First-principles data

monoclinic NbSbO5 in Cc, monoclinic, neutral O vacancy (next to 1 Nb and 2 Sb), 28-atom host supercell, chemical potentials taken from the elemental phases; DFT (PBE); E_f: 2.70 eV
trigonal WMoCSi in P3m1, trigonal, neutral Si vacancy, calculated in a cell of 36 atoms; vdW-DF-cx; electronic density of states near the Fermi level (within about 0.4 eV): 0.504 states/eV per atom
In in Im-3m, (111) surface, 7.7 Å film; DFT (PBE); electron work function: 3.83 eV; vs lab value: In (phase not stated): work function 4.12 eV (polycrystal or average over low-index faces)
Ge, (001) surface plane, 5.7 Å slab, dangling bonds saturated with H; DFT (PBEsol); centre-to-centre vertical distance between the film's highest and lowest atoms other than hydrogen: 4.171 Å; minimum pair distance r_min (H atoms omitted): 2.439 Å
rhombohedral LaY2ScO6 in R3, rhombohedral, neutral Sc-on-Y antisite defect (site 2 of 2), 40-atom host supercell, chemical potentials taken from the elemental phases; MS2 (remark: doubtful: it includes the strain energy of another functional's geometry); E_f: 0.07 eV
rutile TiO2 in P42/mnm, (100) surface, 4.6 Å film; DFT (PBEsol); IP: 8.01 eV; vs lab value: TiO2 (P42/mnm): ionisation energy 8 eV ((110) face)
In3AlGaP5 in Cm; DFT (PBEsol); shortest interatomic distance: 2.356 Å
monoclinic FeNiP4 in P2/m, monoclinic, (110) surface plane, 5.0 Å thick layer; DFT (PBEsol) (remark: doubtful); mean NN distance: 2.189 Å; film thickness (nucleus to nucleus): 2.939 Å; shortest interatomic distance: 2.169 Å
delta-Al3Ni2 in P-3m1, neutral Ni vacancy, 30-atom cell, Ni-rich; DFT (PBEsol) (remark: doubtful: it includes the strain energy of another functional's geometry); E_f: 2.09 eV
monoclinic Ti2S3Se in Cm, monoclinic, freestanding sheet, layer number N = 1; PBE+D3(BJ); theoretical minimum direct energy gap: 0.470 eV
In3PAs2 in Imm2; DFT (PBE) (remark: doubtful); θD from the mean sound velocity: 242.8 K
orthorhombic Ta2O5 in Pbam, orthorhombic; DFT (PBEsol); unit cell dimension a: 5.699 Å; lattice constant b: 11.96 Å; unit-cell edge length c: 3.572 Å